Co(C4H6N8)(N3)2 (P-1): calculated and measured properties

Volume
- calculated, r2SCAN+rVV10: 9.93 Å³/atom
- lab: 10.53 Å³/atom (293 K, diffraction)